Simulation summary

Crystal	Space group	Case	Functional	Remark	Result	observed
HfVSeTe3	Pm	-	PBEsol+DMFT	-	calculated bandgap energy 0.00 eV	-
Li$_{3}$VO$_{4}$	P2/c, #13	-	r²SCAN	-	harmonic mean of the directional hole effective masses 1.420 m_e	-
K$_{3}$NaNb$_{4}$O$_{12}$	Im$\bar{3}$m, #229	-1.2% (111) biaxial strain	HSE06	-	calculated smallest valence-to-conduction band gap at the same k-point 2.890 eV	-
Ir$_{8}$Ni	I4/mmm, #139	(110) in-plane biaxial strain of +2%, no out-of-plane cell relaxation	LDA	-	calculated bandgap energy 0.00 eV	-
post-perovskite MgGeO$_{3}$	-	-2% (100) biaxial strain	PET-OMAD-S (machine-learned potential)	-	cell volume per atom 8.8 Å^3/atom	unstrained MgGeO3 (C2/c): volume 10.88 Å³/atom (293 K, diffraction)
B7N4P3	I-4m2	-	PET-MAD-S 1.6 (machine-learned potential)	-	cell volume per atom 8.1 Å^3/atom	-
NbSb6O12	R-3	-	GGA-PBEsol	-	cell volume per atom 14.9 Å^3/atom	-
Ru6Zn5P	Immm	-	r²SCAN	-	density 10.07 g/cm³; average distance from each atom to its closest neighbor 2.479 Å; a 4.160 Å; lattice parameter b 6.080 Å; c-axis length 12.57 Å; mean distance between the zinc site and the 14 closest atoms 2.773 Å	-
PtTiGeSi	P4mm, #99	-	HSE06	doubtful: it includes the strain energy of another functional's geometry	formation energy from the elements -0.48 eV per atom	-
Ba$_{2}$SrFeO$_{6}$	Fm$\bar{3}$m, #225	-	r²SCAN	-	elastic tensor component C$_{44}$ 26.82 GPa; maximum site-projected spin moment 2.495 μ_B; ν$_{VRH}$ 0.332; longitudinal wave velocity of the polycrystalline aggregate 5.454 km/s; isotropic aggregate V$_{S}$ 2.737 km/s; Debye temperature from elastic constants 370.9 K	-
Nb$_{5}$Cr$_{2}$	R$\bar{3}$m, #166	lattice fixed to that of Nb$_{5}$Mo$_{2}$	r²SCAN	-	average distance from each atom to its closest neighbor 2.697 Å; mean distance between the chromium site and the 8 closest atoms 2.767 Å	-
Li$_{8}$AgAuBr$_{6}$	Immm, #71	-	SG4	-	calculated bandgap energy 0.83 eV	-
BaRu$_{2}$AsP	I4mm, #107	-	HSE12s	-	DOS near E$_{F}$ (about ±0.2 eV) 0.256 states/eV per atom; Voigt–Reuss–Hill shear modulus 52.59 GPa; E$_{Hill}$ 132.8 GPa; elastic tensor component C$_{11}$ 209.8 GPa; elastic tensor component C$_{12}$ 77.33 GPa; elastic tensor component C$_{13}$ 55.57 GPa	-
MgPbSSe	R3m	+2.4% uniaxial strain along [0001]	GGA-PBEsol	-	avg. transverse strain ε$_{T}$ -0.762 %	-
TaCr$_{3}$S$_{8}$	R$\bar{3}$m, #166	↑↑↓ spin order	LDA	-	DOS near E$_{F}$ (about ±0.4 eV) 0.657 states/eV per atom; spin polarization near E$_{F}$ 19.01 %; maximum site-projected spin moment 1.929 μ_B; ΔE relative to the FM-initialised state 29.25 meV per Cr atom	-
Ag$_{8}$Al	I4/mmm, #139	-	BLYP	doubtful	DOS near E$_{F}$ (about ±0.2 eV) 0.307 states/eV per atom	-
Sc$_{3}$SnN$_{2}$	P6$_{3}$/mmc, #194	-	optB88-vdW	-	DOS near E$_{F}$ (about ±0.4 eV) 0.261 states/eV per atom	-
Co$_{2}$AuAl$_{4}$	Imm2, #44	-	BLYP	-	DOS near E$_{F}$ (about ±0.2 eV) 0.497 states/eV per atom	-
LaAg$_{4}$Al$_{3}$	R$\bar{3}$m, #166	-	PET-OMat-S (machine-learned potential)	-	bulk modulus B$_{0}$ 76 GPa	-
Pt4S	P-421c	-	mBEEF	-	calculated bandgap energy 0.00 eV	-
BaCa2Cu2Al2	R-3m	-	r²SCAN	-	DOS near E$_{F}$ (about ±0.2 eV) 0.684 states/eV per atom	-
Ba4ZnO5	I4	-	LDA	-	electron effective mass m* 0.38 m_e	-
Cu$_{2}$CoSiTe$_{4}$	I$\bar{4}$2m, #121	-	r²SCAN	not the ground state	calculated bandgap energy 0.00 eV	-
HfW$_{2}$O$_{8}$	P$\bar{3}$m1, #164	-2% (0001) biaxial strain	LDA	-	calculated smallest valence-to-conduction band gap at the same k-point 3.453 eV	-